Simulation summary

At the HISS level, RaS2 in C2/c (-1.6% biaxial strain in the (001) plane) shows a calculated band gap of 3.35 eV. According to GGA-PBEsol, NaLa₂TaS₃O₃ in No. 7 has a calculated band gap of 2.10 eV. At the DFT-LDA level, MgSnPAs in No. 24 shows a calculated band gap of 0.73 eV. According to DD-RSH-CAM+SOC, LuLi₂GaS₄ in No. 82 has a calculated band gap of 5.13 eV. According to DD-RSH-CAM, K4Se3S in P3m1 has a calculated band gap of 3.32 eV. According to r2SCAN meta-GGA, LiCu₃SSe in No. 156 has a calculated band gap of 0.80 eV. At the GGA-PBEsol level, cubic strontium chloride (-1.2% equibiaxial strain in (111)) shows a calculated band gap of 5.26 eV. In the lab, unstrained SrCl2 (Fm-3m) shows a band gap of 7.5 eV (Cl K and L2). According to HSE06 hybrid DFT, Mn₆N in No. 162 ((0001) in-plane biaxial strain of +1.6%, no out-of-plane cell relaxation) has a calculated band gap of 0.00 eV. At the PBEsol+DMFT level, SrMn₂Bi₂ in No. 164 (in the CaMn₂Bi₂ lattice) shows a calculated band gap of 0.00 eV. At the r2SCAN meta-GGA level, RbNaMgO₂ in No. 15 (+3% equibiaxial strain in (001)) shows a calculated band gap of 3.22 eV. At the HSE06 hybrid DFT level, LiSnAs in R-3m (-1% biaxial strain in the (10-10) plane) shows a calculated band gap of 0.00 eV. At the HSE06 hybrid DFT level, Fr₂Rb₆Te₃Se in No. 42 shows a calculated band gap of 2.33 eV.